Simulation summary

crystal	space group	case	theory	calculated bandgap [eV]	experiment
ordered W0.5Mo0.5N	Pnnm	+0.8% biaxial strain parallel to (001)	DFT (PBE)	0.00	-
In4Al4N5P3	Pm	-	LAK	0.21	-
ZrTi2Nb2N5	Imm2	-	DFT (PBE)	0.00	-
rock-salt zinc monoxide	-	-3% (110) biaxial strain, out-of-plane dimension fixed	GW (G0W0@PBE)	2.21	unstrained ZnO (P63mc): band gap 3.25 eV (direct)
WTa3Se2Te6	P3m1	-	DFT (PBE)	0.00	-
ordered Sr0.5Ca0.5F2	R-3m	-	DFT (PBE)	6.75	-
ordered In0.6Al0.4Sb	C2	fixed Ga3Al2Sb5 cell	HSE06@PBE	1.52	-
GeBiInTe4	I-4m2	at 8 GPa	DFT (PBEsol)	0.00	-
B2 ScRu	Pm-3m	-2.4% uniaxial deformation along [001]	DFT (r2SCAN)	0.00	-
4H-zinc monosulfide	-	-	DFT (PBE)	2.27	band gap 3.85 eV (4H)
BAlNSb	Pmc2_1	-	DFT (PBEsol)	0.00	-
GaAl2N3	P-3m1	-	HSE06@PBE	4.18	GaAl2N3 (alloy, P63mc): band gap 4.87 eV (film, optical transmittance and reflectance)
GaScO3	C2/m	-	DFT (PBEsol)	4.03	-
titanium(IV) oxide (TiO2)	P4_2/nmc	fixed HfO2 cell	GW (G0W0@PBE)	2.87	unstrained TiO2 (I41/amd): band gap 3.17 eV (powder, 295 K, diffuse reflectance)
RuNb2WC4	Pmm2	-	DFT (PBEsol)	0.00	-
ScBN2	Pna2_1	under 5 GPa	PBE0	3.85	-